Computed values

Mg3Al (P63/mmc)
functional: PET-OMAD-S (machine-learned potential)
volume: 20.5 Å³/atom

MoNbTaP3 (Amm2, no. 38)
functional: PET-OMat-S (machine-learned potential)
shear modulus (Hill average): 122.5 GPa
Young's modulus (Hill average): 303.9 GPa
Poisson's ratio (Hill average): 0.241
longitudinal speed of sound in a polycrystal: 6.596 km/s
transverse speed of sound in a polycrystal: 3.854 km/s
elastic Debye temperature: 510.0 K

GaInO3 (I4/mcm, no. 140)
functional: r2SCAN
volume: 10.8 Å³/atom
experimental value: GaInO3 (P63/mmc): volume = 11.42 Å³/atom (diffraction)

NbTa2HfC4 (Cm, no. 8), -2.25% biaxial strain in the (001) plane
functional: PBEsol
calculated band gap: 0.00 eV

Cr3Ge (Pm-3m, no. 221), -2.25% biaxial strain in the (111) plane
functional: PBEsol
lattice constant a: 3.598 Å
density: 8.164 g/cm³
mean distance to the nearest neighbour: 2.500 Å
shortest distance from Cr to its first shell of neighbours: 2.500 Å
longest distance from Cr to its first shell of neighbours: 2.588 Å
strain normal to the (111) plane: 2.906 %
experimental value: unstrained Cr3Ge (cubic, Pm-3n): density = 7.28 g/cm³

SnZrCa2O6 (P4/mmm, no. 123)
functional: MACE-MPA-0 (machine-learned potential)
remark: without LO-TO splitting
highest zone-center phonon frequency: 790 cm-1

LuGdBr6, two-dimensional structure
functional: PBE
electron affinity: 5.20 eV

Sn4Ni4CuAg7 (Pm, no. 6), +2% biaxial strain in the (010) plane
functional: PBE
longest distance from Ag to its first shell of neighbours: 3.303 Å
strain normal to the (010) plane: -2.102 %

AlInMn4C2 (P-6m2, no. 187)
functional: PET-OMat-S (machine-learned potential)
shear modulus (Hill average): 85.07 GPa
Young's modulus (Hill average): 215.6 GPa
elastic constant C11: 274.3 GPa
elastic constant C12: 97.28 GPa
elastic constant C13: 95.90 GPa
elastic constant C33: 263.1 GPa

TiZrPb2O6 (P4mm, no. 99), +1% uniaxial strain along [100]
functional: MACE-MPA-0 (machine-learned potential)
volume: 14.3 Å³/atom

NaIO2H2 (Cmcm, no. 63)
functional: LDA
remark: doubtful
mean electron effective mass: 0.71 m_e

RuIr (R-3m)
functional: PET-OMat-S (machine-learned potential)
volume: 14.1 Å³/atom

PbSi (F-43m, no. 216)
functional: PBE
volume: 31.0 Å³/atom

Pb3SiC2 (P3m1, no. 156)
functional: rVV10
formation energy: 0.58 eV/atom

In4Ag2LiNaS8 (C2, no. 5)
functional: PBEsol+D3(BJ)
calculated smallest direct gap: 1.093 eV

VK5O4 (Pmmn, no. 59)
functional: PBE+U
largest spin moment on one atom: 1.840 μB